Calculated properties

G0W0 with the Bethe-Salpeter equation (from r2SCAN) run on monoclinic BBO (BaB2O4) in P2_1/c finished: theoretical optical gap by G0W0 and the Bethe-Salpeter equation = 7.15 eV, energy of the lowest direct exciton by G0W0 and the Bethe-Salpeter equation = 7.21 eV, theoretical binding energy of the exciton that the optical gap counts = 1.31 eV; vs experimental value: BaB2O4 (β, R3c): band gap = 6.24 eV (single crystal, 298 K, indirect, optical absorption edge)
DFT (r2SCAN) run on rhombohedral AgOsF6 in R-3 finished: bulk modulus = 15 GPa
DFT (r2SCAN) run on orthorhombic MgPdGa2 in Cmcm finished: magnetic moment = 0.00 μB per atom
DFT (PBE) run on orthorhombic ScNiZn in Pnma finished: formation energy = -0.47 eV per atom
r2SCAN+U run on monoclinic Cs7Na5Ce4F24 in P2_1 finished: formation energy = -3.54 eV per atom
DFT (PBE) run on monoclinic Na2CrCl4 in P2_1/c finished: volume = 23.5 Å³ per atom; vs experimental value: volume = 22.69 Å³/atom (diffraction)
hybrid DFT (HSE06) run on cubic sodium oxide (Na2O) in Fm-3m finished: theoretical band gap = 3.50 eV
DFT (LDA) run on hexagonal SmZn5 in P6/mmm, compare: unasked (remark: 4f levels left out) finished: volume in LDA = 15.89 Å³ per atom, formation energy in LDA = -0.331 eV per atom; vs experimental value: volume = 17.68 Å³/atom (diffraction)